Simulation summary

stishovite (silica) (P4_2/mnm, tetragonal) by LDA => theoretical smallest direct gap 5.276 eV [experiment: optical gap = 8.75 eV (single crystal, 290 K, optical absorption threshold)]
ZrO2 (Pca21), (100) surface, 8.0 Å film by HSE06 (remark: doubtful: the cells may differ in a second way, such as a distortion that only some of them made, so their differences needn't come from the stated change) => theoretical smallest direct gap 5.215 eV [experiment: bulk ZrO2 (monoclinic, P21/c): smallest direct gap = 5.3 eV (electron energy loss spectroscopy)]
Pb2SSe (R-3m, rhombohedral), (11-20) surface plane, 10.6 Å thick film by revPBE (remark: doubtful: the gap is so narrow that the bands may be crossed or inverted) => theoretical smallest direct gap 0.064 eV [experiment: bulk PbS0.5Se0.5 (alloy, Fm-3m): band gap = 0.33 eV (300 K)]
MgZnTe2 (P3m1, trigonal), (11-20) surface plane, 8.8 Å thick film by HSE06@PBE => theoretical smallest direct gap 3.066 eV
Al2O3 (R-3), (11-20) surface, 4.8 Å film by GLLB-SC => theoretical smallest direct gap 7.561 eV [experiment: bulk Al2O3 (α (sapphire), R-3c): band gap = 8.8 eV]
Janus SnSSe (P3m1), sheet, 1 layer by HSE06@PBE => theoretical smallest direct gap 2.110 eV
2H-tungsten ditelluride (P6_3/mmc, hexagonal), nanosheet, 1 ML by r2SCAN => theoretical smallest direct gap 1.209 eV
MgHfN2 (I-42d) by HSE06@PBE => theoretical smallest direct gap 3.835 eV
ScAlN2 (P3m1, trigonal), (11-20) surface plane, 6.7 Å thick film by LDA => theoretical smallest direct gap 2.250 eV
MgHgSe2 (P3m1), (11-20) surface, 4.3 Å film by PBE+D3 => theoretical smallest direct gap 2.199 eV
antifluorite sodium telluride, (110) surface plane, 10.4 Å thick film by HSE06@PBE => theoretical smallest direct gap 2.815 eV
KF (Fm-3m), (001) surface, 5.3 Å film by HSE06 => theoretical smallest direct gap 6.617 eV [experiment: bulk KF (rocksalt, Fm-3m): band gap = 10.7 eV]
B2 cesium hydride, (110) surface plane, 5.4 Å thick film by HSEsol => theoretical smallest direct gap 3.493 eV [experiment: CsH (Fm-3m): band gap = 4.4 eV (at zero pressure)]
GeSi5C2 (R3m), (11-20) surface, 6.5 Å film by PBEsol (remark: doubtful: the gap is so narrow that the bands may be crossed or inverted) => theoretical smallest direct gap 0.045 eV
thallium gallium diselenide (I4/mcm, tetragonal), (100) surface plane, 15.6 Å thick film by PBE => theoretical smallest direct gap 0.491 eV
Cs2Se3 (Cmc2_1, orthorhombic) by PBE0@PBE => theoretical smallest direct gap 2.329 eV
chalcopyrite cadmium tin arsenide (I-42d, tetragonal), (110) surface plane, 8.6 Å thick film by HSE06 => theoretical smallest direct gap 1.378 eV [experiment: bulk CdSnAs2 (I-42d): band gap = 0.26 eV]
Ga3AlP2As2 (Cm, monoclinic), (010) surface plane, 9.8 Å thick film by HSE06@PBE => theoretical smallest direct gap 1.968 eV
aluminum oxyfluoride (Pmmn, orthorhombic) by PBE0@PBE => theoretical smallest direct gap 8.124 eV
SnGe2N4 (P2_1/m, monoclinic), (010) surface plane, 8.0 Å thick film by PBEsol => theoretical smallest direct gap 0.262 eV
Hg3AsSe4I (P6_3mc, hexagonal), nanosheet, 1 ML by PBE+D3(BJ) => theoretical smallest direct gap 1.803 eV
SrS, (001) film, about 12 Å thick by PBEsol => theoretical smallest direct gap 2.544 eV
β-TaNO, (001) surface plane, 10.2 Å thick film by PBE0@PBE => theoretical smallest direct gap 3.803 eV [experiment: bulk TaNO (P21/c): smallest direct gap = 2.67 eV (powder, optical)]
aluminum nitride, (11-20) thin film, thickness ≈ 11 Å by PBE => theoretical smallest direct gap 2.949 eV
HZO (Pmmn, orthorhombic), (100) surface plane, 7.1 Å thick film by PBE0@PBE => theoretical smallest direct gap 6.225 eV
brookite TiO2 (Pbca), (010) surface, 13.8 Å film by WC => theoretical smallest direct gap 2.173 eV [experiment: bulk TiO2 (brookite, Pbca): band gap = 3.2 eV]
In2SeS (P3m1, trigonal), nanosheet, 4L by HSE06@PBE => theoretical smallest direct gap 1.440 eV
zinc-blende BP (F-43m) by PBEsol => theoretical smallest direct gap 3.358 eV [experiment: BP (F-43m): smallest direct gap = 4.25 eV (film, photo- and electroreflectance)]
BaCa2F6 (P-3m1, trigonal), (10-10) surface plane, 10.5 Å thick film by HSE06@PBE => theoretical smallest direct gap 7.818 eV
GaBSb2 (R3m, rhombohedral), (11-20) surface plane, 8.1 Å thick film by PBE => theoretical smallest direct gap 0.667 eV
hafnium titanate (P2/c, monoclinic), (001) surface plane, 7.7 Å thick film by HSE06 => theoretical smallest direct gap 3.848 eV
Al2GeSiO7 (Cm, monoclinic), (010) surface plane, 11.8 Å thick film by PBE0@PBE => theoretical smallest direct gap 5.692 eV